DFT results

Compound  Space group  measured  Functional  Result
magnesium gallium selenide  #121  -  r2SCAN+rVV10  electron mass m* in the basal (ab) plane 0.17 m_e; electron effective mass along the c axis 0.21 m_e
C16H12Br2N4O  #43  -  r2SCAN+rVV10  closest H–O contact distance 0.98 angstrom; closest C–H contact distance 1.08 angstrom; closest C–N contact distance 1.31 angstrom; nearest-neighbour C–C distance 1.38 angstrom; closest C–Br contact distance 1.90 angstrom
Li4Ca3Sn2N6  #12  -  r²SCAN  r2SCAN band gap without spin-orbit coupling 1.82 eV
selenium(IV) fluoride  #19  -  r2SCAN+rVV10  n-type DOS effective mass 5.7 m_e; effective density of states in the conduction band at 300 K 3.4e+20 cm^-3; energy of the next conduction band above the lowest one 0.00 eV; hole effective mass mh* 2.2 m_e; mh* (DOS) 2.3 m_e; effective density of states in the valence band at 300 K 8.9e+19 cm^-3
Y4AuSeS2  P2/m  -  r²SCAN  stiffness coefficient c11 127 GPa; stiffness coefficient c12 45.8 GPa; stiffness coefficient c13 64.7 GPa; stiffness coefficient c22 140 GPa; stiffness coefficient c23 67.1 GPa; stiffness coefficient c33 115 GPa
edgarbaileyite (Hg6Si2O7)  -  -  r²SCAN  c-axis hole effective mass 0.40 m_e; hole effective mass along [010] 1.2 m_e
Mg4HfPd15  P4/mmm  -  r²SCAN  absorptive part of the interband relative permittivity at 3 eV 11; absorptive part of the interband relative permittivity at 5 eV 5.8
RbGaHfSe3  #11  -  r2SCAN + spin-orbit coupling  valence-band spin-splitting energy 0.00 meV; k-linear spin-splitting coefficient of the valence band 0.00 eV Å; spin splitting ΔCB 0.00 meV; conduction band spin splitting parameter αc 0.00 eV Å
GaHCl2  C2/c  -  HSE  calculated smallest valence-to-conduction band separation at the same k-point 6.27 eV; calculated energy gap including spin-orbit interaction 6.19 eV
Mg2Pt3Si  #166  -  r²SCAN  bulk modulus K 167 GPa
LaPd4Zn2Al  R-3m  -  r²SCAN  absorptive part of the interband relative permittivity at 3 eV 7.8; absorptive part of the interband relative permittivity at 5 eV 5.8
Ta2Pt2GaAl  #6  -  r²SCAN  Ga 4p orbital occupancy per atom 2.6; normalized first moment of the occupied Ga 4p projected density of states about the VBM -2.61 eV; Al 3p orbital occupancy per atom 2.5; normalized first moment of the occupied Al 3p projected density of states about the VBM -2.59 eV
maricite-type sodium manganese(II) phosphate  -  volume 11.46 Å³/atom (diffraction)  r2SCAN+U  V/N 11.4 Å³/atom
Au8Al2Sn  #12  -  r²SCAN  gold 5d density of states at the Fermi energy per eV per gold atom 0.068; aluminum 3p density of states at the Fermi energy per eV per aluminum atom 0.27; tin 5s density of states at the Fermi energy per eV per tin atom 0.10; tin 5p density of states at the Fermi energy per eV per tin atom 0.44
La2GeP  Cmcm  -  r2SCAN+rVV10  real relative permittivity (n² − k²) at 633 nm 8.5; imaginary dielectric function ε2(633 nm) 10
rock-salt scandium monosulphide  #225  -  r²SCAN  absorptive part of the interband relative permittivity at 0.5 eV 3.4; absorptive part of the interband relative permittivity at 0.75 eV 1.7; absorptive part of the interband relative permittivity at 1 eV 1.3; absorptive part of the interband relative permittivity at 1.25 eV 1.3; absorptive part of the interband relative permittivity at 1.5 eV 1.3; absorptive part of the interband relative permittivity at 2 eV 1.7
CeCo12B6  R-3m  -  r²SCAN  cerium 5d density of states at the Fermi energy per eV per cerium atom 0.27; cerium 4f density of states at the Fermi energy per eV per cerium atom 1.02; cobalt 3d density of states at the Fermi energy per eV per cobalt atom 0.51; boron 2p density of states at the Fermi energy per eV per boron atom 0.15
ScGa3Al2  #65  -  r²SCAN  reflectance at 450 nm 71 %; reflectance at 550 nm 73 %; reflectance at 633 nm 71 %; reflectance at 650 nm 71 %
RaNiF4  #36  -  r2SCAN+U  Vzz(Ra) 16.6 ×10²¹ V/m²; EFG asymmetry parameter η at the Ra site 0.05; Vzz(Ni) 5.67 ×10²¹ V/m²; EFG asymmetry parameter η at the Ni site 0.08; unsigned quadrupole coupling constant (QCC) of Ni 22.2 MHz; highest NQR transition frequency for Ni 11.1 MHz
La5In2Si  #55  -  r²SCAN  (ρλ)_max (worst transport axis) 55.3 ×10⁻¹⁶ Ω m²
Te6O11Br2  #63  -  r2SCAN+rVV10  closest Te–O contact distance 1.90 angstrom; closest Te–Br contact distance 3.11 angstrom
Ti4VSi3  I4/mcm  -  r²SCAN  nearest-neighbour Si–Si distance 2.45 angstrom; nearest-neighbour V–V distance 2.45 angstrom; closest V–Si contact distance 2.48 angstrom; closest Ti–Si contact distance 2.60 angstrom
MnAl2  C2/c  -  r²SCAN  stiffness coefficient c11 220 GPa; stiffness coefficient c12 41.1 GPa; stiffness coefficient c13 39.1 GPa; stiffness coefficient c22 201 GPa; stiffness coefficient c23 25.2 GPa; stiffness coefficient c33 239 GPa
magnesium silver antimonide  #216  MgAgSb (I-4c2): volume 22.27 Å³/atom (diffraction)  r2SCAN+rVV10  V/N 22.7 Å³/atom
Sr2CuO2I2  #139  -  r2SCAN+U+rVV10  enthalpy of formation -2.02 eV atom⁻¹
YIr4Ge6  #121  -  r²SCAN  bulk modulus K 168 GPa
La2PdPt3Al4  P-4m2  -  r²SCAN  (ρλ)_max (worst transport axis) 39.5 ×10⁻¹⁶ Ω m²
Ca3Mn2Ir2O12  #1  -  HSE  maximum absolute site-projected moment within Mn spheres 2.93 μ_B; maximum absolute site-projected moment within Ir spheres 0.89 μ_B; maximum absolute site-projected moment within O spheres 0.28 μ_B
Ta2NbRh9  #123  -  r²SCAN  (ρλ)_max (worst transport axis) 11.2 ×10⁻¹⁶ Ω m²
ScTi2Ru  #71  -  r²SCAN  closest Ti–Ru contact distance 2.56 angstrom; closest Sc–Ru contact distance 2.81 angstrom
Ba2CdTe2F2  #115  -  r2SCAN+rVV10 shifted to the HSE06 gap  static index of refraction (electronic only) 2.30; electronic part of the relative permittivity (εel) 5.29; index of refraction at 589 nm 2.46; double refraction at long wavelengths 0.064; birefringence value (Δn) at λ = 589 nm 0.100; photon energy at which the direct absorption coefficient reaches 1 μm⁻¹ 2.75 eV
RbCaCuH4  #11  -  r²SCAN  average Bader volume of Rb 29.4 Å3; average Bader volume of Ca 13.9 Å3; average Bader volume of Cu 16.9 Å3; average Bader volume of H 11.7 Å3